DFT results

crystal	symmetry	case	functional	remark	result	observed
HgSbTe2	P-6m2	(11-20) surface, 5.2 Å film	DFT (PBE)	doubtful	surface energy γ 0.07 J/m^2	-
NiAl	-	(110) film, about 10 Å thick, with Sn for the outermost Al	RPBE	-	electronic DOS in a window of about ±0.2 eV centered on the Fermi energy 0.596 states/eV per atom	-
rhombohedral Zn₂MgO₃	R3	neutral v_{O} (site 1 of 4), calculated in a cell of 24 atoms	DFT (PBE)	-	theoretical maximum gap around the Fermi energy 1.602 eV; theoretical highest occupied to lowest unoccupied eigenvalue gap 1.602 eV	Zn2MgO3 (alloy, P63mc): band gap 3.99 eV (film, optical transmission)
h-BN-type MgO	-	(112̄0) surface, 5.3 Å thick	HSE06@PBE	-	electron affinity χ 2.14 eV	MgO (Fm-3m): electron affinity 0.85 eV
Na2Te	-	(110) film, about 8 Å thick, with K for the outermost Na	HSE06@PBE	-	electron affinity χ 1.60 eV	-
orthorhombic VTiGe₄	F222	neutral Ti_{V}, calculated in a cell of 36 atoms	DFT (PBEsol)	-	electronic DOS in a window of about ±0.4 eV centered on the Fermi energy 0.428 states/eV per atom	-
K2MnF4	I4/mmm	(001) surface, 19.7 Å film	DFT-LDA	-	ionization energy 2.37 eV	-
Al	-	(001) surface, 22.1 Å thick	DFT-LDA	-	electronic DOS in a window of about ±0.2 eV centered on the Fermi energy 0.387 states/eV per atom	-
LaPd2Ge2	I4/mmm	-	DFT (PBE)	-	volume per atom 19.8 Å³ per atom	-
tetragonal Al₂CdS₄	I4₁/amd	Cl_{S}, 1/16 substitution	DFT (PBEsol)	-	substitution energy E_sub 1.04 eV	-
TaV	Cmmm	(100) surface, 8.0 Å film	DFT (PBE)	-	electronic DOS in a window of about ±0.2 eV centered on the Fermi energy 1.140 states/eV per atom	-
MgCl2	Pmma	sheet, 1 layer	r2SCAN+D3(BJ)	-	hole eff. mass (directional harmonic avg.) 1.049 m₀	-